First-principles data

tetragonal perovskite NbSrO3 [I4/mcm, no. 140], at a pressure of 5 GPa / DFT-PBE / volume 13.0 Å^3/atom [measured: NbSrO3 (Pnma) at ambient pressure: volume 13.07 Å³/atom (diffraction)]
2H-tungsten diselenide [P63/mmc, no. 194], +2.4% isotropic strain within the (0001) plane / PBE+D3(BJ) / E_strained − E_unstrained 15.61 meV/atom / average in-plane stress (tensile positive) 5.113 GPa
ScHfIr4 [F-43m] / DFT-PBE / calculated electronic band gap 0.00 eV
BiAuCl4 [Cmmm, no. 65] / r2SCAN+D3(BJ) / calculated electronic band gap 1.18 eV
Li2TiWO6 [R3], +2.4% uniaxial strain along [0001], other dimensions held / mBJ / calculated Eg^dir 3.795 eV
PdK2O2 [Immm, no. 71] / DFT-PBEsol / volume 16.9 Å^3/atom
CrTi4C5 [R-3m, no. 166], -1% isotropic strain within the (0001) plane / DFT-PBE / cell length a 2.993 Å / unit-cell parameter c 37.29 Å / crystallographic density Dx 5.226 g cm⁻³ / average distance from each atom to its closest neighbor 2.117 Å / minimum first-shell distance around Cr 2.065 Å / maximum first-shell bond length around chromium 2.065 Å
silica [Fddd, no. 70], +0.5% isotropic strain within the (001) plane / BLYP / volume 14.4 Å^3/atom [measured: unstrained SiO2 (P3221): volume 13.03 Å³/atom (diffraction)]